DFT results

formula	symmetry	case	method	remark	result	measured
hexagonal indium(III) nitride	-	-	GGA-PBEsol	-	V/N 15.4 Å^3/atom	volume = 15.39 Å³/atom (diffraction)
GeSc2Se2Te2	Imm2, no. 44	(010) surface, 8.6 Å thick film	optB88-vdW	-	IP 4.82 eV	-
TiMoTe4	-	Bi replacing Ti in a sheet, x_Bi = 16.7%	optB86b-vdW	-	average DOS within approximately ±0.4 eV of the Fermi level 0.657 states/eV per atom	-
HfZr2CN2	Immm	(001) surface, 9.8 Å film	r²SCAN	doubtful: it includes the strain energy of another functional's geometry	γ_surf 2.48 J/m²	-
germanium diselenide	P-3m1, no. 164	-	PBE+D3(BJ)	-	V/N 22.2 Å^3/atom	-
α-cristobalite silicon dioxide	P41212, no. 92	neutral H interstitial, 24-atom supercell	PBE0@PBE	-	calculated widest band gap in the vicinity of the Fermi level 6.133 eV; calculated energy gap between occupied and unoccupied states 6.133 eV; total magnetization of the cell 1 Bohr magnetons; maximum spin magnetic moment on a single atom 0.263 Bohr magnetons	undoped SiO2 (amorphous): band gap = 9.3 eV (photoconductivity)
GaAlO3	R-3, no. 148	-	GGA-PBE	-	heat of formation -2.38 eV/atom	-
rock salt lead(II) selenide	Fm-3m, no. 225	S replacing Se, on 1 of 16 sublattice sites	GGA-PBEsol	-	ΔE_sub 0.01 eV	-
Mg4Zn3O7	C2/m, no. 12	neutral O vacancy (site 4 of 4), 56-atom supercell, elemental reference states	BLYP+D3	doubtful: it includes the strain energy of another functional's geometry	defect formation enthalpy ΔHf 5.86 eV	-
Al5InPAs5	Pm	-	r²SCAN	-	mean bond length at the In site for 4-fold coordination 2.577 Å; mean bond length at the Al site for 4-fold coordination 2.454 Å	-
CuAl7	C2/m, no. 12	In replacing Al (site 1 of 4), on 1 of 21 sublattice sites	PBE+D4	doubtful: the cell isn't fully relaxed	average DOS within approximately ±0.4 eV of the Fermi level 0.365 states/eV per atom	-
Cd3Hg3S2Se4	P3m1, no. 156	neutral Hg vacancy (site 1 of 3), 36-atom supercell	r²SCAN	doubtful: the moment doesn't fit the electron count, so bands are partly filled on this k-mesh	total magnetization of the cell 0.888 Bohr magnetons; maximum spin magnetic moment on a single atom 0.116 Bohr magnetons	-
hcp La	P63/mmc	(0001) surface, 9.1 Å film	r2SCAN+D3(BJ)	-	WF 3.13 eV	La (phase not stated): work function = 3.3 eV (thermionic)
RuCo2NiSi8	P4/mmm, no. 123	Al replacing Co, on 1 of 4 sublattice sites	GGA-PBEsol	-	cell length a 5.484 Å; length of lattice vector c 5.467 Å; mean dopant-site bond length (CN = 8) 2.551 Å; relative change in volume per atom 3.976 %	-
zinc blende aluminum arsenide	-	-	GW (G₀W₀@PBE)	-	calculated electronic band gap 1.97 eV	band gap = 2.16 eV (298 K)
ordered Hf0.5Zr0.5N	C2/m, no. 12	-	r²SCAN	doubtful: it includes the strain energy of another functional's geometry	heat of formation -1.88 eV/atom	-
galena (PbS)	Fm-3m	As substituting for S, 1 in 16	PET-OMat-S (machine-learned potential)	-	ΔE_sub 1.51 eV	-
FeCoTe2	Imm2, no. 44	(100) surface, 5.9 Å thick film	GGA-PBEsol	-	average DOS within approximately ±0.2 eV of the Fermi level 0.802 states/eV per atom; spin polarization near the Fermi level -9.96 %; maximum spin magnetic moment on a single atom 1.974 Bohr magnetons	-
TeMoO6	P4/mmm, no. 123	-	PET-MAD-S 1.6 (machine-learned potential)	-	V/N 13.6 Å^3/atom	-
ordered Si0.5Ge0.5	R-3m, no. 166	(11-20) surface, H-capped slab of thickness 9.9 Å	LDA	-	IP 4.61 eV	-
gallium antimonide	-	(110) slab, t ≈ 11 Å, outermost Sb atoms replaced with P	GGA-PBE	doubtful: the gap is so narrow that the bands may be crossed or inverted	calculated minimum direct energy gap 0.237 eV	-
body-centered cubic tantalum metal	-	(001) surface, 16.4 Å thick film	GGA-PBEsol	-	average DOS within approximately ±0.2 eV of the Fermi level 1.132 states/eV per atom	-
rock salt scandium mononitride	Fm-3m, no. 225	(110) surface, 4.7 Å thick film	revPBE	-	average DOS within approximately ±0.2 eV of the Fermi level 0.284 states/eV per atom	-
ordered In0.5Ga0.5As	C2, no. 5	(100) surface, 8.4 Å thick film	GGA-PBE	-	avg. NN distance rNN 2.529 Å; film thickness t from the outermost nuclear positions 7.023 Å; closest atom–atom distance 2.473 Å	-